Computed values

When the neutral point defect S(W) in a sheet of ordered W0.5Mo0.5S2 (calculated in a cell of 24 atoms) is calculated with HSEsol (remark: doubtful), the theoretical widest gap near the Fermi level is 0.677 eV.
In experiments on O2Si (amorphous, fused silica), the band gap is 9.0 eV (298 K). We ran HISS on monoclinic O2Si (Cc) and found that its theoretical widest gap near the Fermi level is 8.426 eV and its theoretical gap between filled and empty levels is 8.426 eV.
When MgCd2ZnS4 (R3m) is calculated with DD-RSH-CAM, the theoretical widest gap near the Fermi level is 3.202 eV and the theoretical gap between filled and empty levels is 3.202 eV.
When In5GaSb6 (Cm) is calculated with hybrid DFT (HSE06), the theoretical widest gap near the Fermi level is 0.299 eV and the theoretical gap between filled and empty levels is 0.299 eV.
We ran r²SCAN0 on a neutral Se-on-Hg antisite (next to 4 Te) in Hg2SeTe (R3m) (32-atom cell) and found that its theoretical widest gap near the Fermi level is 1.086 eV and its theoretical gap between filled and empty levels is 1.086 eV.
We ran hybrid DFT (HSE06) on the point defect Hg(Ag) in rhombohedral AgF6V (R-3) (1-in-4 replacement) (remark: doubtful) and found that its theoretical widest gap near the Fermi level is 0.944 eV.
We ran hybrid DFT (HSE06) on the point defect H(O) (site 4 of 4) in triclinic FFeNaO4S (P-1) (1-in-16 replacement) (remark: doubtful) and found that its theoretical widest gap near the Fermi level is 2.141 eV.
When GeMgN2 (Pna21) is measured, the band gap is 4.28 eV (film, optical transmittance). When the point defect P(N) (site 2 of 2) in orthorhombic GeMgN2 (Pna21) (1-in-16 replacement) is calculated with hybrid DFT (HSE06), the theoretical widest gap near the Fermi level is 3.411 eV and the theoretical gap between filled and empty levels is 3.411 eV.
When orthorhombic ordered Ge0.2Si0.8O2 (F222) is calculated with DFT (PBEsol), the theoretical widest gap near the Fermi level is 4.937 eV and the theoretical gap between filled and empty levels is 4.937 eV.
When the point defect Ru(W) in tetragonal BaO4W (x_Ru = 25%) is calculated with DFT (PBEsol) (remark: doubtful), the theoretical widest gap near the Fermi level is 1.849 eV.
We ran MS-B86bl on the point defect Br(I) (site 2 of 4) in monoclinic CdI3 (C2) (1-in-36 replacement) and found that its theoretical widest gap near the Fermi level is 2.058 eV and its theoretical gap between filled and empty levels is 2.058 eV.
We ran RS-DDH on S substituting for O in FrHO (Cmc21) (12.5% S) and found that its theoretical widest gap near the Fermi level is 4.244 eV and its theoretical gap between filled and empty levels is 4.244 eV.
When rhombohedral GeIn2MgO6 (R3) is calculated with hybrid DFT (HSE06), the theoretical widest gap near the Fermi level is 3.819 eV and the theoretical gap between filled and empty levels is 3.819 eV.
We ran DD-RSH-CAM on the point defect Se(Cl) in cubic Cl6K2S (Fm-3m) (1-in-24 replacement) (remark: doubtful) and found that its theoretical widest gap near the Fermi level is 2.245 eV and its theoretical gap between filled and empty levels is 2.245 eV.
When the point defect S(F) (site 3 of 3) in monoclinic F8Ge2Sn (C2/m) (1-in-24 replacement) is calculated with hybrid DFT (HSE06) (remark: doubtful: a hybrid seldom loses a moment, so this one has probably kept a false state from its start), the theoretical widest gap near the Fermi level is 2.011 eV, the theoretical gap between filled and empty levels is 0.000 eV, the net spin moment of the cell is 0.000 μB and the largest spin moment on one atom is 0.000 μB.
We ran GFN1-xTB (tight binding) on trigonal ordered MoS1.75Te0.25 (P3m1) (remark: doubtful: it relaxed to a cell whose proportions differ from the given one's by over 8%) and found that its theoretical widest gap near the Fermi level is 0.332 eV and its theoretical gap between filled and empty levels is 0.332 eV.